compound & symmetry & case & lab value & method & remark & result \\
\hline
ScAl2BN4 & Pm & - & - & GGA-PBE & - & volume per atom 10.4 Å3/atom \\
hcp Rh & - & - & Rh (Fm-3m): volume = 13.75 Å³/atom (diffraction) & GGA-PBE & - & volume per atom 14.1 Å3/atom \\
InGaSe2 & P-6m2 & - & - & SevenNet-0+D3(BJ) (machine-learned potential) & - & compression modulus 32 GPa \\
cubic CsHgCl3 & - & uniaxial strain ∥ [110]: +1.5% & - & PBE+D3(BJ) & - & strain energy E_s 0.450 meV atom⁻¹; longitudinal stress in uniaxial tension (+) or compression (−) 0.432 GPa \\
ordered Sn0.25Si0.75O2 & Immm & - & - & GGA-PBEsol & - & maximum first-shell bond length around silicon 1.968 Å \\
PbNbO3 (lead niobium oxide) & Pm-3m & - & - & r²SCAN & - & volume per atom 13.4 Å3/atom \\
Hf9Mn4P & P63/mmc & - & - & GGA-PBE & - & volume per atom 18.1 Å3/atom \\
Cd2SnO4 & Pbam & - & - & MACE-MPA-0 (machine-learned potential) & - & enthalpy of formation -1.48 eV atom⁻¹ \\
AlAs (aluminum arsenide) & - & +0.5% biaxial strain parallel to (001) & - & WC & - & harmonic average of the effective mass of holes over crystal directions 0.227 m0; strain energy E_s 0.375 meV atom⁻¹; avg. in-plane stress (+ = tension) 0.528 GPa \\
CsScCoF6 (cesium scandium cobalt fluoride) & Imma & - & - & PBE+U & - & cell length a 7.513 Å; b-axis lattice constant 7.725 Å; unit-cell parameter c 10.88 Å \\
2H delafossite CuInO2 & - & +0.8% biaxial strain parallel to (11-20) & - & GGA-PBEsol & doubtful: the gap is so narrow that the bands may be inverted & harmonic average of the effective mass of holes over crystal directions 2.683 m0 \\
GeS & - & sheet, -1.5% biaxial strain in its plane & - & GGA-PBEsol & - & E_vac − E_VBM 4.92 eV \\
Cu2GaAlO4 (copper gallium aluminum oxide) & P-3m1 & - & - & GGA-PBEsol & - & lowest optical phonon frequency at Γ (imaginary shown as negative) 60.94 cm^-1; one-third of the trace of the high-frequency dielectric tensor 5.787; zero-frequency electronic refractive index (directional average) 2.406; birefringence Δn (n_e − n_o) -0.320 \\
ordered Ta0.5Nb1.5Se3 & Pm & -1% biaxial strain parallel to (001) & - & GFN1-xTB (tight binding) & - & density of states N(E) averaged over approximately E_F ± 0.2 eV 0.806 states/eV per atom; strain energy E_s 0.779 meV atom⁻¹; avg. in-plane stress (+ = tension) -1.007 GPa \\
defect chalcopyrite CdGa2Te4 & I-4 & -1% biaxial strain in the (100) plane & unstrained CdGa2Te4 (I-4): volume = 31.32 Å³/atom (diffraction) & PET-OMAD-S+D3(BJ) (machine-learned potential) & - & volume per atom 29.3 Å3/atom \\
Cd3S2Te & P3m1 & - & - & WC & - & calculated band gap 0.00 eV \\
hexagonal Ni2In & P63/mmc & - & - & GGA-PBE & doubtful: it includes the strain energy of another functional's geometry & enthalpy of formation -0.01 eV atom⁻¹ \\
GeTiO4 & F-43m & - & - & r²SCAN0 & - & calculated lowest direct band-gap energy E_dir 7.402 eV \\
Ta2F (tantalum fluoride) & Fmmm & - & - & r²SCAN+SOC & - & density of states N(E) averaged over approximately E_F ± 0.2 eV 0.536 states/eV per atom; average electron speed at the Fermi level 5.258 10⁵ m/s \\
HfNb3O8 (hafnium niobium oxide) & Immm & using the HfTi3O8 cell parameters & - & r²SCAN & - & density of states N(E) averaged over approximately E_F ± 0.4 eV 0.504 states/eV per atom \\
β-NaFeO2-type MgSiN2 & - & - & band gap = 5.6 eV (X-ray emission and absorption) & PBE+D3(BJ) & - & calculated band gap 4.16 eV \\
intermetallic RuCoCu4Al6 & P2/m & under 4.5 GPa pressure & - & PW91 & - & density of states N(E) averaged over approximately E_F ± 0.4 eV 0.434 states/eV per atom \\
InAlN2 & P3m1 & - & - & GGA-PBE & without LO-TO splitting & maximum zone-center phonon frequency (no LO-TO splitting) 691 cm^-1 \\
TlMnNiF6 (thallium manganese nickel fluoride) & Imma & - & - & PBE+U & - & cell length a 7.214 Å; b-axis lattice constant 7.748 Å; unit-cell parameter c 10.13 Å \\
tetragonal WSi2 & I4/mmm & -1.5% biaxial strain parallel to (100) & - & rSCAN & - & density of states N(E) averaged over approximately E_F ± 0.2 eV 0.073 states/eV per atom; strain energy E_s 10.86 meV atom⁻¹; avg. in-plane stress (+ = tension) -8.820 GPa \\
ordered Sn0.2Si0.8C & I-4 & - & - & SevenNet-l3i5 (machine-learned potential) & - & stiffness matrix element C44 176.3 GPa; Poisson's ratio (Voigt–Reuss–Hill average) 0.234; Vickers hardness H_V from an empirical formula 18.58 GPa; polycrystalline longitudinal sound velocity 9.170 km/s; transverse acoustic velocity v_T in polycrystalline form 5.404 km/s; θ_D from the mean sound velocity 790.5 K \\
LiCa3MgB3N6 & R-3m & +2.4% biaxial strain parallel to (0001) & - & BLYP & - & volume per atom 13.1 Å3/atom \\
intermetallic Fe2PtNi & Pmm2 & - & - & EAM (force field) & - & volume per atom 11.7 Å3/atom \\
MoCr3 & Cmmm & +1% uniaxial strain along [010] & - & GGA-PBEsol & - & density of states N(E) averaged over approximately E_F ± 0.2 eV 0.764 states/eV per atom; average electron speed at the Fermi level 4.777 10⁵ m/s; strain energy E_s 1.333 meV atom⁻¹; longitudinal stress in uniaxial tension (+) or compression (−) 3.266 GPa \\
Sr2CuTeO6 & Fm-3m & - & Sr2CuTeO6 (I4/m): highest zone-centre phonon = 750.6 cm⁻¹ (polycrystal, 295 K, Raman) & GGA-PBE & without LO-TO splitting & maximum zone-center phonon frequency (no LO-TO splitting) 556 cm^-1 \\
Ti2PdCoSi4 (titanium palladium cobalt silicide) & Pm & - & - & GGA-PBE & doubtful: it includes the strain energy of another functional's geometry & enthalpy of formation -0.45 eV atom⁻¹ \\
intermetallic MoAl5 & P6322 & uniaxial [0001] strain of +2%, laterally clamped & - & r²SCAN & - & mean nearest-neighbor separation 2.772 Å; smallest first-neighbour distance of molybdenum 2.769 Å; maximum first-shell bond length around molybdenum 2.811 Å \\